{"formula": "rhombohedral PrAlO3", "xc": "RPBE", "lattice parameter a [Å]": 5.448, "unit-cell parameter c [Å]": 13.197, "measured": "a = 5.334, c = 12.97 Å (rhombohedral, hexagonal cell)"}
{"formula": "Cr2GeC MAX phase", "sg": "P63/mmc", "xc": "BLYP", "Cr spin moment [Bohr magnetons]": 0.92}
{"formula": "PdSn2", "sg": "I41/acd", "xc": "HSE06, corrected for spin-orbit coupling", "E_form [eV/atom]": -0.4, "measured": "formation enthalpy = -150 kJ/mol (at 300 K, by direct drop calorimetry)"}
{"formula": "hcp Re", "sg": "P63/mmc", "xc": "vdW-DF2", "bulk elastic modulus [GPa]": 307, "measured": "bulk modulus = 372 GPa (300 K)"}
{"formula": "6H-Ba3ZnSb2O9", "xc": "r²SCAN", "low-frequency dielectric constant": 20, "measured": "static permittivity = 13 (ceramic, at 7.7 GHz)"}
{"formula": "alpha-As2Te3", "sg": "C2/m", "xc": "LAK", "E_form [eV/atom]": 0.1, "measured": "formation enthalpy = -37.7 kJ/mol (monoclinic, 298.15 K)"}
{"formula": "antifluorite Na2Te", "case": "geometry optimized at the r²SCAN+rVV10 level", "xc": "HSE", "calculated bandgap energy [eV]": 2.9}
{"formula": "C15 CaAl2", "sg": "Fd-3m", "xc": "HSE", "lattice parameter a [Å]": 8.017, "measured": "a = 8.02 Å (C15 Laves)"}
{"formula": "TeCl4", "sg": "C2/c", "xc": "DFT-LDA", "V/N [Å^3/atom]": 27, "measured": "volume = 29.59 Å³/atom (173 K, diffraction)"}
{"formula": "Tl2BiP2S7", "sg": "C2/c", "xc": "MS2", "E_form [eV/atom]": -0.4}
{"formula": "hexagonal close-packed Y", "xc": "r²SCAN+D4", "lattice parameter a [Å]": 3.631, "unit-cell parameter c [Å]": 5.861, "measured": "a = 3.648, c = 5.732 Å (α, 298 K)"}
{"formula": "Ca2CuO3", "sg": "Immm", "xc": "r²SCAN", "E_form [eV/atom]": -2.4}